Computed values

When an ultrathin sheet of MoO6W is calculated with HSEsol, the calculated band gap is 1.1 eV.
When La2Ni7 (R-3m) (biaxial ε_∥ = +2%, (0001) plane) is calculated with PET-MAD-S 1.6 (machine-learned potential), the volume is 15 Å^3/atom. Experimentally, unstrained La2Ni7 (P63/mmc) has a volume of 15.12 Å³/atom (diffraction).
We ran GGA-PBEsol on AsCuMn2Se4 (Cm) (biaxial ε_∥ = +1%, (001) plane) and found that its maximum first-shell Mn–neighbour separation r_max is 2.523 Å and its perpendicular strain ε_⊥ along the (001) normal is -1.144 %.
When hexagonal GeSb4Te7 (P-3m1) is calculated with HSE06@PBE (remark: doubtful: the step to a band edge, which was taken from another method's bands, may not hold here), the calculated band gap is 0.3 eV. When GeSb4Te7 (amorphous) is measured, the optical gap is 0.5 eV (film, optical transmission).
When NiAl6 (R-3m) (-3.6% biaxial strain in the (0001) plane) is calculated with MS2, the DOS within ~0.2 eV of E_F is 0.368 states/eV per atom.
When CoFe2Mn (Cmmm) (biaxial ε_∥ = +4.5%, (100) plane) is calculated with GGA-PBEsol (remark: doubtful), the energy difference ΔE with respect to the unstrained lattice is 38.13 meV per atom.
We ran PBE+D3(BJ) on trigonal Te (biaxial ε_∥ = +1.5%, (0001) plane) and found that its volume is 32 Å^3/atom. When unstrained Te (P3221) is measured, the volume is 33.77 Å³/atom (diffraction).
We ran HSE on As2Ga2InP (P3m1) and found that its calculated E_g^dir is 0.563 eV.
When Al6AsN5 (P3m1) is calculated with LDA, the DOS within ~0.4 eV of E_F is 0.104 states/eV per atom.
When B4MoV (P-6m2) is calculated with TPSS (remark: doubtful: it includes the strain energy of another functional's geometry), the formation energy is -0.6 eV/atom.
When Fe2Co3Pd3 (P-4m2) is calculated with RPBE, the net magnetic moment μ is 1.5 μB per atom.
When Ag2H6O10SSe (P1) is calculated with MACE-MPA-0 (machine-learned potential), the lowest optical phonon frequency at Γ (imaginary shown as negative) is 34.21 cm-1.
When Bi2O8WZr (C2) (biaxial ε_∥ = -1.2%, (010) plane) is calculated with GGA-PBE, the hole effective mass m_h* harmonically averaged over directions is 0.661 mₑ.
When MgNi6O8 (P-1) is calculated with r²SCAN, the net magnetic moment μ is 0.1 μB per atom.
When As3In5N2 (C2) (ε_biax = -1.5% in the (001) plane, all other strains zero) is calculated with LDA, the energy difference ΔE with respect to the unstrained lattice is 5.929 meV per atom and the average in-plane stress (σ_xx + σ_yy)/2 (tensile > 0) is -3.017 GPa.
We ran GGA-PBE on Si4W3Zr (Pmm2) and found that its volume is 16 Å^3/atom.
We ran GGA-PBE on MgTiOs2C4 (P4mm) and found that its volume is 12 Å^3/atom.
When MgO5Sn2 (Cmcm) is calculated with PBE0@PBE, the calculated E_g^dir is 4.417 eV.
We ran GGA-PBE on PbSnSSe (R3m) (at 1 GPa) and found that its volume is 27 Å^3/atom.
We ran r²SCAN on Si2SnSr (P4/mmm) (under 0.5 GPa) and found that its calculated band gap is 0.0 eV.
When O5TiW (Amm2) is calculated with LDA, the formation energy is -2.8 eV/atom.
We ran HSE03 on F6KNaZn2 (Fm-3m) and found that its calculated band gap is 5.5 eV.
We ran GGA-PBE on CGe3 (C2/m) and found that its calculated band gap is 0.0 eV.
We ran CHGNet 0.3.0 (machine-learned potential) on AsBiO4 (Cmcm) and found that its bulk elastic modulus is 43 GPa.
We ran SCAN on anti-NiAs-type NNb (biaxial ε_∥ = -3%, (10-10) plane) and found that its volume is 10 Å^3/atom. Experiment gives unstrained NNb (P63/mmc) a volume of 10.55 Å³/atom (diffraction).
When NbO8TaV2 (P-1) (magnetic ordering: ferromagnetic) is calculated with GGA-PBE, the DOS within ~0.4 eV of E_F is 0.393 states/eV per atom, the spin polarization near the Fermi level is 88.62 % and the maximum local spin moment is 1.739 μB.
When Al2B3N3P2 (Cm) (under 10 GPa) is calculated with GGA-PBE (remark: doubtful), the electron effective mass m* is 0.48 mₑ.
We ran optB88-vdW on CdMg2O3 (Immm) (biaxial ε_∥ = -3%, (001) plane) and found that its volume is 11 Å^3/atom.
We ran GGA-PBEsol on O3SiZn (C2/m) (ε_[010] = -2.25%, uniaxial) and found that its cell parameter a is 12.32 Å, its lattice parameter b is 2.755 Å, its c-axis length is 5.711 Å, its ρ_calc is 5.025 g cm⁻³, its average nearest-neighbor distance is 1.766 Å and its minimum first-shell distance around Zn is 1.894 Å. Experimentally, unstrained O3SiZn (ilmenite, R-3) has a density of 5.253 g/cm³ (X-ray density, powder X-ray diffraction).
When Eu2FeO3 (C2/c) is calculated with PBE+U, the net magnetic moment μ is 3.0 μB per atom.
When phenacite-type Ge3N4 is calculated with GGA-PBEsol, the electron effective mass m* is 0.25 mₑ.
We ran GGA-PBEsol on C8GeSi7 (P3m1) and found that its calculated E_g^dir is 3.218 eV.